[GGA-PBEsol] Ag₂HgSiS₃Te (space group No. 8), +1% biaxial strain in the (010) plane (remark: doubtful: the gap is so narrow that the bands may be crossed or inverted): calculated bandgap energy = 0.11 eV
[r²SCAN] TaCo3 (space group I4/mmm): compression modulus = 268 GPa
[GGA-PBEsol] TlCdCrI₆ (space group No. 149): me* = 0.73 m0
[GGA-PBEsol] BiHfZr₂N₄ (space group No. 10): average volume per atom = 12.9 Å^3/atom
[r²SCAN] KNbN₂ (space group No. 227) (remark: doubtful: two programs disagree under PBEsol): heat of formation = -0.94 eV atom⁻¹
[r²SCAN] Mg₃Zr₄Al (space group No. 123): heat of formation = -0.04 eV atom⁻¹
[r²SCAN] Ag₂SbAlTe₄ (space group No. 5): me* = 0.54 m0
[HSE] InSnO₃ (space group No. 162), -1.6% biaxial strain in the (0001) plane: strong-absorption edge at α = 10 × 10⁴ cm⁻¹ = 3.774 eV, reflectivity R(λ = 589 nm) = 11.46 %, refractive index at a wavelength of 589 nm = 2.024, imaginary part of the refractive index at 589 nm = 0.000, refractive index at a wavelength of 193 nm = 1.782, imaginary part of the refractive index at 193 nm = 0.863
[MACE-MPA-0 (machine-learned potential)] HfTiAg (space group No. 123): Voigt–Reuss–Hill shear modulus = 44.60 GPa, Young's modulus (Voigt–Reuss–Hill average) = 117.6 GPa, relative total energy (I4mm phase taken as zero) = -0.250 meV atom⁻¹, Poisson's ratio (Hill) = 0.318, longitudinal acoustic velocity (polycrystalline average) = 4.142 km s⁻¹, transverse elastic wave velocity in the polycrystal = 2.139 km s⁻¹
[DFT-LDA] CrCo₃Sb₄ (space group No. 164), spins up-up-down: mean density of states in a window of roughly ±0.4 eV centred on EF = 0.769 states/eV per atom, spin polarization near the Fermi level = 0.51 %, maximum spin magnetic moment on a single atom = 2.477 μB, E − E(FM start) = 101.4 meV per Cr atom
[HSEsol] Mg3In2O6 (space group R3m): me* = 0.36 m0
[GGA-PBEsol] Ba2ZrSnS6 (space group Pmn21): average volume per atom = 24.8 Å^3/atom
[HSE] U₂Ni₃Al (space group No. 194): mean density of states in a window of roughly ±0.4 eV centred on EF = 0.598 states/eV per atom, spin polarization near the Fermi level = 17.82 %, maximum spin magnetic moment on a single atom = 1.537 μB
[r²SCAN-L] Mg₃Nb₂O₈ (space group No. 12) (remark: doubtful: it includes the strain energy of another functional's geometry): heat of formation = -2.90 eV atom⁻¹
[GGA-PBEsol] In5GaP6 (space group C2/m): unit-cell edge length a = 19.81 Å, length of lattice vector b = 3.806 Å, unit cell dimension c = 6.735 Å, calculated density = 5.766 g/cm^3, nearest-neighbor distance averaged over all atoms = 2.599 Å, angle β between the conventional lattice vectors a and c = 109.8 degrees
[GGA-PBEsol] strontium mononitride (SrN) (space group No. 12), +2.25% shear strain between [100] and [010]: mean density of states in a window of roughly ±0.2 eV centred on EF = 0.523 states/eV per atom, strain-induced change in total energy = 0.664 meV atom⁻¹, shear stress component = 0.454 GPa
[AM05] Zr₅C₄O (space group No. 71): average volume per atom = 12.6 Å^3/atom
[PET-OMAD-S (machine-learned potential)] Sc4SbTe4 (space group C2/m): average volume per atom = 26.7 Å^3/atom
[r²SCAN+SOC] ordered BaMg₀.₇₅Cd₀.₂₅ (space group No. 123): heat of formation = -0.13 eV atom⁻¹
[DFT-LDA] Ta₃W₂ (space group No. 12): mean density of states in a window of roughly ±0.2 eV centred on EF = 0.822 states/eV per atom
[r²SCAN] Al4NP2As (space group P3m1) (remark: doubtful: the gap is so narrow that the bands may be inverted): directional harmonic mean hole mass ⟨1/mh*⟩⁻¹ = 0.342 m0
[PBEsol+SOC] RuPt4Zn (space group P4/mmm): calculated bandgap energy = 0.00 eV
[rVV10] SiMnSe₄ (space group No. 12): mean density of states in a window of roughly ±0.2 eV centred on EF = 0.241 states/eV per atom, spin polarization near the Fermi level = -9.53 %, Voigt–Reuss–Hill shear modulus = 20.76 GPa, Young's modulus (Voigt–Reuss–Hill average) = 53.26 GPa, maximum spin magnetic moment on a single atom = 2.846 μB, Poisson's ratio (Hill) = 0.283
[GGA-PBEsol] Ce2Ir3PdSi4 (space group P-4m2), at 2.5 GPa: relative volume change = -1.368 %
[DFT-LDA] ordered GeSe₀.₂₅Te₀.₇₅ (space group No. 6): heat of formation = -0.12 eV atom⁻¹
[rev-vdW-DF2] As₄SO₇ (space group No. 2): me* = 1.53 m0
[DFT-LDA] AuSnSb (space group No. 216): heat of formation = -0.07 eV atom⁻¹
[GGA-PBEsol] ordered Ga₀.₂In₀.₈As₀.₂Sb₀.₈ (space group No. 160): average volume per atom = 32.3 Å^3/atom
[rVV10] C₃₄H₅₄S₂ (space group No. 2): calculated min. direct gap = 2.547 eV
[GGA-PBEsol] PtAgF6 (space group R-3), started as R-3: mean density of states in a window of roughly ±0.4 eV centred on EF = 0.738 states/eV per atom
[HSE] AuAgZn₂ (space group No. 225): average volume per atom = 15.8 Å^3/atom [observed: volume 15.60 Å³/atom (diffraction)]
[PBEsol+DMFT] CoAgCu₃ (space group No. 160), -1% biaxial strain in the (0001) plane: largest screened d-shell local moment in the paramagnetic phase = 1.159 μB, maximum equal-time d-shell moment = 1.723 μB, quasiparticle mass enhancement 1/Z = 3.073